{"compound": "CuSc3N2S2", "space_group": "P-4m2", "system": "on the lattice of CuIn3N2S2", "method": "PBEsol", "remark": "without LO-TO splitting", "highest Γ-point phonon frequency [cm-1]": 534}
{"compound": "wurtzite boron phosphide", "system": "+0.75% biaxial strain in the (11-20) plane", "lab value": "unstrained BP (zinc blende, F-43m): highest zone-centre phonon = 794 cm⁻¹ (300 K, Raman scattering)", "method": "HSE06", "remark": "without LO-TO splitting", "highest Γ-point phonon frequency [cm-1]": 833}